We ran r²SCAN on Ti₇Cr₆ [R-3m, no. 166] and found that its mean atomic volume is 14.2 A^3/atom. We ran PBEsol on η-AuSn₄ [Ccce, no. 68] (started as Ccce) and found that its density of states N(E) averaged over approximately EF ± 0.2 eV is 0.443 states/eV per atom. We ran HSE06@PBE on HBr phase III (-1.2% biaxial strain in the (001) plane) and found that its calculated bandgap energy is 5.84 eV. We ran r²SCAN on ordered Cs₀.₅Rb₀.₅O [C2/c, no. 15] and found that its mean atomic volume is 24.3 A^3/atom. In experiments on BaNb2O6 (C2221), the band gap is 3.84 eV (powder, diffuse reflectance). When BaNb₂O₆ [Pmma, no. 51] is calculated with PBEsol, the calculated bandgap energy is 1.91 eV. When Si2Ge3 [R3m] (at 6 GPa) is calculated with GFN1-xTB (tight binding) (remark: doubtful: the gap is so narrow that the bands may be crossed or inverted), the calculated minimum vertical band gap is 1.120 eV. We ran PBEsol on ordered LaZn₁.₅Hg₂.₅ [C2, no. 5] and found that its density of states N(E) averaged over approximately EF ± 0.2 eV is 0.498 states/eV per atom. When SrCaLa₂Ag₂S₆ [Pm, no. 6] is calculated with HSE06, the ΔHf is -1.77 eV/atom. When Sn3CuNi2 [R-3c] (on the lattice of Sn3CuAg2) is calculated with WC, the calculated bandgap energy is 0.00 eV. When Hf₃GeN [Cmcm, no. 63] (-0.8% biaxial strain in the (100) plane) is calculated with r²SCAN, the mean atomic volume is 15.9 A^3/atom. When Pb2Cd2SnSe5 [P-1] (at 2 GPa) is calculated with r²SCAN, the mean atomic volume is 25.6 A^3/atom. When C5H7N3O3 [P21/c] is calculated with r2SCAN+D3(BJ), the minimum optical phonon frequency ω_min at the Γ point (imaginary modes negative) is 30.88 cm-1.